Computed values

CrOCl (chromium(III) oxychloride) in Pmmn; optB88-vdW; orientation-averaged shear modulus G: 31.1 GPa; polycrystalline Young's modulus E: 76.1 GPa; Poisson's ratio (polycrystalline average): 0.223; C11: 151 GPa; C12: 29.1 GPa; C13: 16.4 GPa
diopside (CaMgSi2O6) in C2/c; SCAN; ΔH_f: -3.2 eV/atom [experiment: formation enthalpy = -3206.2 kJ/mol, or -3.323 eV/atom (diopside, 298 K)]
CsTbCdSe3 in Cmcm; optB88-vdW; unit-cell parameter a: 4.281 Å; lattice constant b: 15.877 Å; cell parameter along the c axis: 11.147 Å [experiment: a = 4.261, b = 15.832, c = 11.11 Å (153 K, diffraction, on the paper's own axes)]
rhombohedral praseodymium aluminate; vdW-DF-cx (remark: 4f levels left out); computed minimum direct energy gap: 4.11 eV
β-lead fluoride; BLYP; ε_s: 38 [experiment: static permittivity = 29.3 (cubic, temperature doubtful, printed as about 20 K)]
ScRh3 in Pm-3m; DFT-HSE06; magnetic moment per atom: 0.0 Bohr magnetons per atom
Pb5S2I6 in C2/m; BEEF-vdW; ΔH_f: -0.6 eV/atom
rock-salt titanium carbide in Fm3̄m; DFT-HSE06; unit-cell parameter a: 4.303 Å [experiment: a = 4.329 Å (fcc)]
rock-salt palladium hydride; DFT-PBEsol; bulk modulus: 203 GPa [experiment: bulk modulus = 130 GPa (298 K, DAC XRD compression)]
NaCl-type potassium iodide; DFT (LDA); ΔH_f: -1.5 eV/atom [experiment: formation enthalpy = -78.3 kcal/mol (NaCl type, 298 K)]
NaYbP₂S₆ in P1̄; SCAN; ΔH_f: -1.0 eV/atom
antifluorite potassium oxide in Fm3̄m; HSE06+D3; unit-cell parameter a: 6.238 Å [experiment: a = 6.449 Å (antifluorite)]
AuBe5-type ZrNi5 in F-43m; r2SCAN+D3; longitudinal sound velocity: 6.19 km/s; transverse elastic wave velocity: 3.39 km/s; Debye temperature: 491 K [experiment: Debye temperature = 485 K (AuBe5 type)]
L12-ordered Fe₃Pt; DFT (LDA); ΔH_f: 0.1 eV/atom
orthorhombic lanthanum rhodate, on the r2SCAN structure; evGW0; computed minimum direct energy gap: 1.80 eV [experiment: band gap = 1.6 eV]
Ag2MoO4 in Fd-3m; PBE0 (remark: without LO-TO splitting); highest optical phonon frequency at Γ: 918 cm⁻¹ [experiment: highest zone-centre phonon = 873 cm⁻¹ (powder, micro-Raman)]
CsErZnSe₃ (cesium erbium zinc selenide) in Cmcm; optB86b-vdW; ΔH_f: -1.5 eV/atom
rhombohedral Sb in R-3m; rev-vdW-DF2; unit-cell parameter a: 4.368 Å; cell parameter along the c axis: 11.368 Å [experiment: a = 4.307, c = 11.273 Å (rhombohedral, hexagonal axes)]
perovskite samarium chromite; MS2 (remark: in its own antiferromagnetic order; 4f moments left out); magnetic moment per atom: 0.0 Bohr magnetons per atom
FeSi-type osmium monosilicide; RPBE; average volume per atom: 14 Å3/atom [experiment: volume = 13.22 Å³/atom (diffraction)]
BaZnP₂O₇ (barium zinc pyrophosphate) in P1̄; HSE06+D3; average volume per atom: 13 Å3/atom [experiment: volume = 13.01 Å³/atom (diffraction)]
NaCl-type lithium hydride; DFT-PBEsol; average volume per atom: 8 Å3/atom [experiment: volume = 8.45 Å³/atom (diffraction)]
rock-salt magnesium sulfide in Fm3̄m; rVV10; unit-cell parameter a: 5.241 Å [experiment: a = 5.203 Å (rock salt, 300 K, X-ray diffraction)]
CrSb2 in Pnnm; r2SCAN+rVV10; average volume per atom: 23 Å3/atom [experiment: volume = 22.59 Å³/atom (diffraction)]
intermetallic Ce₃Al in P6₃/mmc; rVV10; magnetic moment per atom: 0.5 Bohr magnetons per atom
chalcopyrite lithium indium telluride in I4̄2d, on the r2SCAN+rVV10 structure; HISS; computed band gap E_g: 2.6 eV [experiment: band gap = 1.5 eV (tetragonal, direct)]
B2 HfRh; DFT-PBEsol; unit-cell parameter a: 3.232 Å [experiment: a = 3.227 Å (CsCl type, X-ray diffraction)]
rock-salt thulium monotelluride in Fm3̄m, 4f electrons in the valence; PBE0; computed minimum direct energy gap: 1.48 eV [experiment: band gap = 0.3 eV (rocksalt)]
half-Heusler TiPtSn in F-43m, on the r2SCAN structure; RPA (remark: from hcp Ti and white Sn); ΔH_f: -0.9 eV/atom
Ca₁₀Ge₁₆B₆O₅₁ in Pba2; PBE0; average volume per atom: 11 Å3/atom
tetragonal spinel lithium zinc niobate; RPBE (remark: of the electrons alone, at long wavelengths); refractive index (RI): 2.11; birefringence magnitude: 0.0662
B2 ScIr in Pm-3m; vdW-DF-cx; ΔH_f: -1.0 eV/atom [experiment: formation enthalpy = -180 kJ/mol (give or take 0.031, by direct synthesis calorimetry)]